DFT results

| Crystal | Symmetry | Case | Method | Remark | Result | experimental value |
|---|---|---|---|---|---|---|
| Fr2Mn2BrCl5 | Amm2 | [100] axis strained uniaxially by +0.8% | MVS | not the ground state | net moment 1.0 μB/atom | - |
| Cs2PtCl2Br2 | Pmm2 | -1% biaxial strain in the (001) plane | DFT-r2SCAN | without LO-TO splitting | top optical phonon 302 cm-1 | - |
| SrCdZn2In | Imm2 | - | DFT-PBEsol | - | bulk modulus 50 GPa | - |
| TiAg2In | P4mm | - | DFT-HSE06 | without LO-TO splitting | top optical phonon 218 cm-1 | - |
| CdGeBi2 | I-42d | - | DFT-HSE06 | - | volume 35 Å³/atom | - |
| Al4BP5 | R3m | using the Al4BAs5 cell parameters | DFT-PBEsol | - | lowest optical phonon at the zone centre (negative if imaginary) 77.24 cm⁻¹ | - |
| BaLaCuO4 | I4mm | - | WC | - | energy of formation -2.4 eV/atom | - |
| MgZn2In2O6 | R3m | - | DFT-r2SCAN | - | energy of formation -1.9 eV/atom | - |
| 15R-SiC | R3m | - | DFT-PBEsol | - | lowest optical phonon at the zone centre (negative if imaginary) 161.4 cm⁻¹ | - |
| TiMoReS6 | Cm | P = 3 GPa | r²SCAN+rVV10 | - | density of states within about 0.2 eV of the Fermi level 0.175 states/eV per atom | - |
| Mn2CoGa | P4mm | - | MACE-MPA-0 (machine-learned potential) | - | energy of formation -0.1 eV/atom | - |
| ScRh2Cu | P4/mmm | - | DFT-PBEsol | - | phonon-limited resistivity at 300 K 24 μΩ cm | - |
| MgLi2TiSe4 | I-4 | - | DFT-r2SCAN | - | static permittivity 8 | - |
| Ba2LaNbO6 | C2/m | under uniaxial strain of +2% in the [100] direction, other dimensions fixed | DFT-r2SCAN | - | lowest optical phonon at the zone centre (negative if imaginary) 22.32 cm⁻¹ | - |
| Si | C2/m | - | DFT-PBEsol | - | lowest optical phonon at the zone centre (negative if imaginary) 71.92 cm⁻¹; mean lattice thermal conductivity at 300 K 47.49 W/(m K); mean lattice thermal conductivity at 300 K with a single isotope of each element 48.92 W/(m K) | Si (Fd-3m): thermal conductivity 157 W/(m K) (rounded guide value) |
| Bi2InTe4Cl | C2/m | - | DFT-PBEsol | - | elastic Debye temperature 135.6 K | - |
| Sn2TiSe4S2 | C2/m | - | r²SCAN+D3(BJ) | - | density 5.104 g/cm³; mean distance to the nearest neighbour 2.562 Å; lattice constant a 13.59 Å; lattice constant b 3.692 Å; lattice constant c 8.994 Å; β of the conventional cell 106.4 ° | - |
| NaIrTe2 | P63/mmc | biaxially strained by -0.75% in the (0001) plane | MS1 | - | volume 26 Å³/atom | - |
| RbLaIn2Cl6 | R3 | -0.8% biaxial strain in the (10-10) plane | DFT-r2SCAN | - | lattice constant c 19.02 Å; density 3.098 g/cm³; mean distance to the nearest neighbour 2.898 Å; shortest distance from La to its first shell of neighbours 2.779 Å; longest distance from La to its first shell of neighbours 2.831 Å; strain normal to the (10-10) plane 1.024 % | - |
| ordered Sn0.25Ge0.75S2 | P1 | - | rev-vdW-DF2 | doubtful | mean electron mass 0.45 m_e | - |
| Ta3Zn | Pm-3n | - | DFT-r2SCAN | - | density of states within about 0.2 eV of the Fermi level 1.186 states/eV per atom | - |
| ordered TiZn0.75Hg0.25 | I4/mmm | - | DFT-r2SCAN | - | net moment 0.5 μB/atom | - |
| PtPd2Si2 | P4/mbm | - | DFT-r2SCAN | - | energy of formation -0.5 eV/atom | - |
| SbAsN6 | R3 | [11-20] axis strained uniaxially by +1.5% | r²SCAN+D4 | - | theoretical smallest direct gap 1.206 eV | - |
| BaSrSn | P4/nmm | - | optB88-vdW | doubtful: it includes the strain energy of another functional's geometry | energy of formation -0.7 eV/atom | - |
| Sc4Ag4AlGa3 | Imm2 | - | DFT-HSE06 | - | energy of formation -0.5 eV/atom | - |
| disodium tetrachloromercurate | Cmmm | - | BEEF-vdW | - | volume 26 Å³/atom | - |
| NbWSiC3 | P3m1 | biaxially strained by +1.6% in the (10-10) plane | DFT-PBEsol | - | density of states within about 0.2 eV of the Fermi level 0.452 states/eV per atom; energy relative to the unstrained cell 8.473 meV/atom; mean in-plane stress, positive in tension 6.843 GPa | - |
| tetragonal GeP | I4mm | - | SCAN | - | volume 18 Å³/atom | GeP (C2/m): volume 20.75 Å³/atom (90 K, diffraction) |
| Au2PtIn | I4/mmm | - | DFT-HSE06 | - | theoretical band gap 0.0 eV | - |
| Ba2ZnO2ClBr | I4mm | - | DFT-PBEsol | - | lowest optical phonon at the zone centre (negative if imaginary) 66.01 cm⁻¹; mean electronic relative permittivity 4.243; long-wavelength refractive index (mean over directions) 2.060; birefringence (extraordinary less ordinary index) -0.031 | - |
| Sr2PtCuAs2 | P-6m2 | - | DFT-r2SCAN | - | energy of formation -1.1 eV/atom | - |